First-principles data

Task: estimate the DFT (r2SCAN) result for MgRuIrGa (space group F-43m, #216) (lattice parameters set to MgRuIrSn values).
Answer: average DOS within approximately ±0.2 eV of the Fermi level 0.933 states/eV per atom, average Fermi velocity 4.687 10⁵ m/s, ħω_p (directional average) 6.478 eV and ρ × λ (directional average) 6.565 10⁻¹⁶ Ω m²

Q: What does DFT (LDA) give for rutile SnO2?
A: The formation energy is -1.9 eV atom⁻¹.
Measurements on it find a formation enthalpy of -138.8 kcal/mol, or -2.006 eV/atom (rutile).

Task: estimate the HISS result for Ag2CaO4 (space group I41/a, #88).
Answer: computed bandgap energy 3.1 eV

Task: estimate the SOGGA result for gamma′-Ni3Al (space group Pm-3m, #221).
Answer: atomic volume 11 Å³ per atom

Q: What does MACE-MPA-0 (machine-learned potential) give for LiSr2AgP2 (space group P-6m2, #187)?
A: The elastic stiffness constant C44 is 29.39 GPa, the polycrystalline Poisson's ratio ν (Hill average) is 0.247, the longitudinal acoustic velocity (polycrystalline average) is 4.726 km/s, the transverse wave speed cT in a polycrystalline solid is 2.741 km/s and the ΘD (elastic) is 318.2 K.

Task: estimate the r2SCAN+rVV10 result for YSc5N4 (space group C2/m, #12).
Answer: atomic volume 15 Å³ per atom

Q: What does DFT (r2SCAN) give for Na2MgSnSe4 (space group I-4, #82) (remark: without LO-TO splitting)?
A: The highest phonon wavenumber at q = 0 (without LO–TO splitting) is 296 1/cm.

Task: estimate the DFT (r2SCAN) result for Ga6P3SbAs2 (space group Cm, #8).
Answer: reciprocal of the direction-averaged inverse hole effective mass 0.195 m_0 and mixing energy relative to Ga2PAs and Ga2PSb in the Cm structure 13.98 meV atom⁻¹

Q: What does DFT (r2SCAN) give for Hg4BeS4Se (space group R3m, #160)?
A: The density is 6.998 g/cm3, the mean nearest-neighbour distance is 2.411 Å, the a-axis length is 4.061 Å, the lattice parameter c is 50.78 Å and the average distance from the Be site to its 4 nearest neighbors is 2.334 Å.

Task: estimate the hybrid DFT (HSE06) result for TaV2 Laves phase (space group Fd-3m, #227) ((111) plane strained biaxially by -0.8%).
Answer: atomic volume 15 Å³ per atom
In the lab, unstrained TaV2 (Fd-3m) shows a volume of 15.29 Å³/atom (diffraction).

Task: estimate the DFT (PBEsol) result for LuScGe2O7 (space group C2, #5).
Answer: computed bandgap energy 4.0 eV

Task: estimate the PET-MAD-S 1.6 (machine-learned potential) result for ordered Mg0.5Hg0.25Zn0.25Te (space group R3m, #160).
Answer: atomic volume 33 Å³ per atom

Task: estimate the PET-OMat-S (machine-learned potential) result for TaWSi2 (space group Amm2).
Answer: formation energy -0.2 eV atom⁻¹

Task: estimate the DFT (LDA) result for PtZrF6 (space group R-3, #148).
Answer: average DOS within approximately ±0.2 eV of the Fermi level 0.885 states/eV per atom

Task: estimate the HISS result for PdNiGe2Si2 (space group R-3m, #166).
Answer: average DOS within approximately ±0.2 eV of the Fermi level 0.261 states/eV per atom

Q: What does DFT (PBEsol) give for Ti2Ge5C7 (space group R3m, #160) (+2.4% biaxial strain in (0001), no Poisson relaxation)?
A: The strain energy Es is 18.62 meV atom⁻¹ and the average in-plane stress (σxx + σyy)/2 (tensile > 0) is 9.623 GPa.